Computed values

When a neutral H interstitial in ZrTiS2Se2 (P-3m1) (24-atom cell) is calculated with DFT-LDA (remark: doubtful), the DOS near E_F (about ±0.4 eV) is 0.263 states/eV per atom.

We ran PET-MAD-S 1.6 (machine-learned potential) on a two-dimensional crystal of AlB2N3 (remark: doubtful: the cell and its end members may not have kept one structure) and found that its alloy formation energy referenced to the corresponding BN and AlN sheets is 108.9 meV per atom.

We ran PET-OMat-S (machine-learned potential) on Ag5NiSn2 (Pmm2) and found that its heat of formation is 0.02 eV atom⁻¹.

When CoNi2S2Sn2 (C2/m) is calculated with DFT-LDA (remark: doubtful: the smearing may have much effect on the result), the net spin moment is 0.00 μB/atom.

We ran RPBE on the (1 1 0) surface plane of ZrTiO4 (zirconium titanate) (Pmc21) (3.6 Å film) and found that its electron affinity is 3.58 eV.

When CHfNNb (R3m) is calculated with r2SCAN meta-GGA, the DOS near E_F (about ±0.4 eV) is 0.315 states/eV per atom.

When Zr_Hf (site 4 of 5) in Hf5S6Se4 (P3m1) (1 in 15) is calculated with vdW-DF-cx, the substitution energy E_sub is 0.00 eV.

We ran DFT (PBEsol) on FeHSe2 (Pnnm) (under +0.8% of biaxial strain in the (001) plane (on the ordered crystal's own axes)) and found that its highest spin moment of any atom is 0.732 Bohr magnetons.

Measurements on Sn (I41/amd) find a volume of 27.05 Å³/atom (diffraction). When hexagonal diamond elemental tin is calculated with PET-OMat-S (machine-learned potential), the V/N is 36.8 Å^3/atom.

We ran HSE06@PBE on a two-dimensional crystal of Ge4S2SeTe (Cm) (1 layer) and found that its theoretical VBM–CBM gap is 1.41 eV.

We ran DFT (PBEsol) on Pb4SSe2Te (C2/m) and found that its length of lattice vector a is 14.39 Å, its b-axis lattice constant is 4.335 Å, its c lattice constant is 7.488 Å, its crystallographic density D_x is 8.270 g/cm^3, its average nearest-neighbor distance ⟨d_NN⟩ is 3.028 Å and its lattice parameter β (conventional cell) is 99.86 °.

When an In5P3Sb2(11-20) slab (R3m) (6.5 Å film) is calculated with PBE+D3(BJ), the electron affinity is 4.41 eV.